{"formula": "Rb₂SiCl₆", "sg": "Fm-3m", "xc": "HSE06+BSE", "exciton binding energy (lowest direct state) [eV]": 1.508, "n_BSE(589 nm)": 1.806}
{"formula": "Sc₂O₂IBr", "sg": "C2/m", "xc": "r2SCAN+D3(BJ)-ATM", "m_e* [m0]": 2.14}
{"formula": "Bi₄P₂S₃", "sg": "P-3m1", "xc": "sX-LDA", "m_e* [m0]": 0.13}
{"formula": "CuAu-ordered CuInS₂", "case": "+3% (100) biaxial strain", "xc": "PBEsol", "lowest zone-centre optic mode frequency (negative when imaginary) [cm-1]": 67.78}
{"formula": "Y₃As₂Bi", "sg": "P-3m1", "case": "-1.6% (0001) biaxial strain", "xc": "r2SCAN", "density of states within about 0.2 eV of the Fermi energy [states/eV per atom]": 0.184, "strain energy E_s [meV/atom]": 5.686, "avg. in-plane stress (+ = tension) [GPa]": -2.078}
{"formula": "KGaSe₂", "sg": "C2/c", "case": "+2.4% (001) biaxial strain", "xc": "PBEsol", "calculated direct band gap [eV]": 2.377}
{"formula": "ZnV₂O₆", "sg": "C2", "xc": "PBEsol", "remark": "doubtful: this method may have relaxed the cell to another structure than the given one", "lowest zone-centre optic mode frequency (negative when imaginary) [cm-1]": 46.07, "ε_∞ (isotropic average)": 4.709}
{"formula": "Ca₂MgNSb", "sg": "P4/mmm", "xc": "LDA", "remark": "without LO-TO splitting", "top zone-centre optical mode [cm-1]": 473}
{"formula": "hexagonal CdTe", "case": "under biaxial strain of +3% in the (11-20) plane, other dimensions fixed", "xc": "r2SCAN", "remark": "without LO-TO splitting", "top zone-centre optical mode [cm-1]": 125, "measured": "unstrained CdTe (F-43m): highest zone-centre phonon = 141 cm⁻¹ (Raman scattering)"}
{"formula": "Ba₃Mn₂O₅", "sg": "Immm", "case": "fixed Ba₃Cu₂O₅ cell", "xc": "CHGNet 0.3.0 (machine-learned potential)", "remark": "without LO-TO splitting", "top zone-centre optical mode [cm-1]": 456}
{"formula": "CsKAuBi", "sg": "Ama2", "xc": "r2SCAN+D3(BJ)", "Γ-point frequency of the computational cell's topmost phonon branch [cm-1]": 150.0, "formation energy referenced to the Cmcm phases of Cs₂AuBi and K₂AuBi [meV/atom]": 18.46}
{"formula": "La₂RhTe", "sg": "R-3m", "xc": "r2SCAN", "calculated E_gap [eV]": 0.00}
{"formula": "Y3Rh2Ag", "sg": "P4/mmm", "case": "+1.5% biaxial strain in the (001) plane, other dimensions held", "xc": "PET-OMAD-S (machine-learned potential)", "lowest zone-centre optic mode frequency (negative when imaginary) [cm-1]": 54.70}
{"formula": "ReCr5", "sg": "P2/m", "xc": "PBEsol", "remark": "doubtful: it relaxed to a cell whose proportions differ from the given one's by over 8%", "mean atomic volume [Å3/atom]": 11.8}
{"formula": "wurtzite BeS", "sg": "P63mc", "xc": "LDA", "mean atomic volume [Å3/atom]": 13.9}
{"formula": "FeCoNi₂", "sg": "P4/mmm", "case": "-1% (001) biaxial strain", "xc": "PBEsol", "total magnetic moment per atom [μB per atom]": 1.35}